Q: What does r²SCAN give for monoclinic ZnC₄O₄ in C2/m, monoclinic?
A: The volume is 10.9 Å³ per atom.

Task: estimate the rev-vdW-DF2 result for PbTeO3 in P21/m.
Answer: volume 17.2 Å³ per atom
As measured, PbTeO3 (C2/c) has a volume of 17.46 Å³/atom (295 K, diffraction).

Task: estimate the r²SCAN result for monoclinic Li₄HfTe₄ in P2/m, monoclinic.
Answer: volume 27.1 Å³ per atom

Task: estimate the r²SCAN result for rhombohedral PbV₂O₆ in R3m, rhombohedral.
Answer: volume 12.7 Å³ per atom

Q: What does PBEsol give for MgPoF6 in R-3?
A: The volume is 15.9 Å³ per atom.

Task: estimate the PBEsol result for HfNb2C3 in P-3m1.
Answer: volume 11.4 Å³ per atom

Task: estimate the PBEsol result for B1 ScAs.
Answer: volume 19.8 Å³ per atom
When it is measured, the volume is 20.39 Å³/atom (diffraction).

Task: estimate the PBEsol result for C54 TiSi₂.
Answer: volume 13.8 Å³ per atom
In experiments on it, the volume is 14.14 Å³/atom (diffraction).

Task: estimate the r²SCAN result for orthorhombic NaZnWN₃ in Cmme, orthorhombic.
Answer: volume 15.9 Å³ per atom

Q: What does r²SCAN give for tetragonal Au₃Cd₅ in I4/mcm, tetragonal?
A: The volume is 19.8 Å³ per atom.
Experimentally, it has a volume of 19.25 Å³/atom (diffraction).

Task: estimate the r2SCAN+rVV10 result for YI3 in Cmcm.
Answer: volume 36.4 Å³ per atom
When YI3 (R-3) is measured, the volume is 42.23 Å³/atom (293 K, diffraction).

Task: estimate the r²SCAN result for tetragonal RbLiS in P4/nmm, tetragonal.
Answer: volume 23.6 Å³ per atom
As measured, it has a volume of 23.67 Å³/atom (diffraction).